Computed values

According to r2SCAN, InNbO4 in P2/c has an average volume per atom of 12.1 Å^3/atom. In the lab, InNbO4 (P2/c) shows a volume of 11.96 Å³/atom (diffraction).
At the PBEsol level, L21 MnRh2Sb shows an average volume per atom of 15.1 Å^3/atom.
At the MS0 level, lithium thiophosphate in I-42m, tetragonal shows an average volume per atom of 19.2 Å^3/atom.
At the MS0 level, Pd1 Sn2 in Fm-3m, cubic (-3% uniaxial strain parallel to [001]) shows an average volume per atom of 21.9 Å^3/atom. When unstrained Pd1 Sn2 (I41/acd) is measured, the volume is 21.37 Å³/atom (diffraction).
According to r2SCAN, In4PSb3 in R3m (-4.5% biaxial strain in the (0001) plane) has an average volume per atom of 30.7 Å^3/atom.
At the LDA level, Ga1 Ru2 V1 in P4/mmm, tetragonal shows an average volume per atom of 12.9 Å^3/atom.
According to OFR2, Mg2 Pd3 Sb1 in P-3m1, trigonal has an average volume per atom of 16.3 Å^3/atom.
At the vdW-DF2 level, Si1 Sn1 in Pmma, orthorhombic (pressurized to 8 GPa) shows an average volume per atom of 26.1 Å^3/atom.